PdSnS (Pca2₁) | SCAN+rVV10 | theoretical min. direct gap 0.444 eV
CuAsSe₂, (100)-cut slab, about 8 Å thick (on the ordered crystal's own axes), with Bi for the outermost As | GGA-PBEsol | theoretical min. direct gap 0.565 eV
BaN₃Cl(010) surface (P2₁/m), 6.7 Å film | HSE | theoretical min. direct gap 5.330 eV
ZrSe₂I₂ (C2/m), freestanding sheet, 2 layers | HSE03+SOC | theoretical min. direct gap 1.764 eV
Cd₂P₃I (C2/c) | HSEsol | theoretical min. direct gap 2.238 eV; vs measured: Cd2P3I (Cc): band gap 1.83 eV
GaAl₂BP₄(112̄0) surface (P3m1), 7.4 Å film | HSE | theoretical min. direct gap 2.188 eV
KLiCrO4 (I-4), (100) surface, 8.3 Å film | HSE12s | theoretical min. direct gap 4.642 eV
CsK4H5 (C2/m), (110) surface, 11.5 Å film | HSEsol | theoretical min. direct gap 3.103 eV
LuTlPo₂(112̄0) surface (R3̄m), 8.8 Å film | r²SCAN | theoretical min. direct gap 1.540 eV
cesium dibromoiodate(I) (R3̄m), (101̄0) surface, 11.1 Å film | HSE | theoretical min. direct gap 3.002 eV
Ba₂AuO₂I (R3̄m) | HSE | theoretical min. direct gap 3.463 eV
W2SeTe3 (Cm), sheet, 1 layer | HSE | theoretical min. direct gap 1.601 eV
Th2S2SeH2 (R-3m), sheet, 3 layers | optB86b-vdW | theoretical min. direct gap 2.717 eV
CaMg₂S₃(010) surface (Immm), 5.4 Å film | HSE | theoretical min. direct gap 4.162 eV
Ba₃MgGe₂(010) surface (Ibam), 7.7 Å film | HSE | theoretical min. direct gap 0.443 eV
LiBeAs (P63mc) | HSE | theoretical min. direct gap 2.450 eV
AgP2BiSe6 (R-3), sheet, 1 layer | HSE06@PBE | theoretical min. direct gap 2.467 eV; vs measured: AgP2BiSe6 (R-3): smallest direct gap 1.67 eV (at 20 K, by thermoreflectance, on a thin flake)
AgInZrTe₃ (P2₁/m) | mBEEF (remark: doubtful: the gap is so narrow that the bands may be crossed or inverted) | theoretical min. direct gap 0.187 eV
InAlSe₂ (C2/c) | LDA | theoretical min. direct gap 0.900 eV
Ag₂CdGeSeTe₃(010) surface (Cm), 13.3 Å film | r²SCAN | theoretical min. direct gap 0.718 eV
Tl2ZrBr6, (001) film, about 12 Å thick (on the ordered crystal's own axes) | GW (G0W0@PBE) | theoretical min. direct gap 4.704 eV
Be2Zn3Se5 (R3m), (11-20) surface, 3.8 Å film | GGA-PBEsol | theoretical min. direct gap 2.900 eV
RbHg₂InTe₄(010) surface (I222), 8.8 Å film | mTASK | theoretical min. direct gap 2.927 eV
HfZrS₂Se₂ (C2/m), freestanding sheet, 1 layer | HSE06+D3(BJ) | theoretical min. direct gap 1.589 eV | directionally averaged hole effective mass (harmonic mean) 0.228 m_e